Simulation summary

crystal	symmetry	case	theory	remark	compression modulus [GPa]	measured
BiSb (bismuth antimonide)	P6_3/mmc	-	GGA-PBE	-	48	-
LuGa3	Pm-3m	-	GGA-PBE	-	67	-
In6As5Sb	Cm	-	PET-OMat-S (machine-learned potential)	-	45	-
InAlS3	P6_3/mmc	-	GGA-PBEsol	-	84	-
Pt4AgLiIn2	P4/mmm	-	PET-OMat-S (machine-learned potential)	-	138	-
NbCo2Al	P4/mmm	-	GGA-PBEsol	doubtful	185	-
GaN (gallium nitride)	Fm-3m	keeping the ScN lattice	PET-OMAD-S (machine-learned potential)	-	84	GaN (NaCl type, Fm-3m): bulk modulus 208 GPa (high-pressure phase, equation-of-state fit, high-pressure X-ray diffraction)
LaPtSb	F-43m	-	PET-OMat-S (machine-learned potential)	-	86	-
AsSbSeTe2	R3m	-	LDA	-	42	-
InGa2Sb3	P3m1	-	PET-OMat-S+D3(BJ) (machine-learned potential)	-	46	-
RbAlO2 (rubidium aluminate)	Fd-3m	-	PET-OMat-S (machine-learned potential)	-	89	-
RuNi3Si4	Pm	-	SevenNet-0 (machine-learned potential)	-	167	-
YPbPSe	P4/mmm	keeping the YPbPS lattice	MACE-MPA-0 (machine-learned potential)	-	79	-
MgO	Fm-3m	-	r²SCAN	-	171	bulk modulus 160 GPa (NaCl-type cubic, powder, 300 K, synchrotron XRD in diamond-anvil cell)
zinc-blende boron phosphide	-	-	rVV10	-	158	bulk modulus 172 GPa
Zr10Pb7	P-31m	-	PET-OMat-S (machine-learned potential)	-	95	-
cubic perovskite lead titanate	-	-	PBEsol+U	-	186	PbTiO3 (P4mm): bulk modulus 81.56 GPa
TiSiO4	F-43m	-	PBEsol+U	-	116	-
ordered Ba0.5Sr0.5RuO3	Amm2	-	MACE-MPA-0 (machine-learned potential)	-	144	-
ordered Ge0.5Sn2.5N4	R-3m	-	PET-OMat-S (machine-learned potential)	-	161	-
beta′-MgAg	-	-	GGA-PBEsol	-	73	bulk modulus 64.8 GPa (beta', single crystal, 350 K, from single-crystal elastic constants)
CsCl-type PdIn	-	-	GGA-PBE	-	114	-
MnCoNi2	Pmmm	-	PET-OMat-S (machine-learned potential)	-	157	-
cubic perovskite calcium titanate	-	-	GGA-PBEsol	-	189	CaTiO3 (Pnma): bulk modulus 175 GPa (ultrasonic interferometry)
CrMnSTe	P3m1	-	SevenNet-l3i5 (machine-learned potential)	-	63	-
Cu	Fm-3m	-	GGA-PBE	-	139	bulk modulus 140 GPa (cold-drawn)
Ba3HfSn2O9	Cmmm	-	MACE-MPA-0 (machine-learned potential)	-	139	-
VWC2	Pmm2	-	GGA-PBEsol	-	345	-
Al3PAsSb	P3m1	-	PET-OMat-S (machine-learned potential)	-	63	-
alpha-tin	-	-	LDA	-	45	bulk modulus 43 GPa (diamond cubic (alpha))
4H-Au	P63/mmc	-	EAM (force field)	-	166	Au (Fm-3m): bulk modulus 165 GPa (typical value)
MoSTe	P63mc	-	PBE+D3(BJ)	-	59	-